DFT results

N<sub>7</sub>Ti<sub>8</sub> [Fm-3m, No. 225] by r2SCAN meta-GGA → phonon-limited resistivity at 300 K 51.2 μΩ cm
Al<sub>4</sub>CuSc [P4/mmm, No. 123] by GGA-PBEsol → phonon-limited resistivity at 300 K 10.7 μΩ cm
HfMo<sub>5</sub>Nb<sub>6</sub> [P3m1, No. 156] by GGA-PBEsol → phonon-limited resistivity at 300 K 12.8 μΩ cm
ScTi2W2MoC6 [R3m] by r2SCAN meta-GGA → phonon-limited resistivity at 300 K 119.7 μΩ cm
Ge<sub>2</sub>Hf [Fddd, No. 70] by r2SCAN meta-GGA → phonon-limited resistivity at 300 K 14.3 μΩ cm; vs lab value: Ge2Hf (Cmcm): resistivity 170 μΩ cm (polycrystal, 293 K, four-probe)
B<sub>5</sub>BeNbZr<sub>2</sub> [Amm2, No. 38] by r2SCAN meta-GGA → phonon-limited resistivity at 300 K 9.6 μΩ cm
Ca2YCu2Si2S [R-3m] by GGA-PBEsol → phonon-limited resistivity at 300 K 21.5 μΩ cm
Hf<sub>2</sub>Os<sub>8</sub>Sc<sub>4</sub>TaW [P4/mmm, No. 123] by r2SCAN meta-GGA → phonon-limited resistivity at 300 K 6.4 μΩ cm
Be<sub>2</sub>CuNi<sub>2</sub>Sc [Cmmm, No. 65] by r2SCAN meta-GGA → phonon-limited resistivity at 300 K 12.0 μΩ cm
C<sub>2</sub>Re<sub>3</sub>W [P-6m2, No. 187] by r2SCAN meta-GGA → phonon-limited resistivity at 300 K 16.7 μΩ cm
ordered Mg<sub>0.25</sub>Zn<sub>0.75</sub>Au [P4/mmm, No. 123] by r2SCAN meta-GGA → phonon-limited resistivity at 300 K 10.6 μΩ cm
Al<sub>7</sub>GeSc<sub>3</sub>Zn [Pmmm, No. 47] by GGA-PBEsol → phonon-limited resistivity at 300 K 10.5 μΩ cm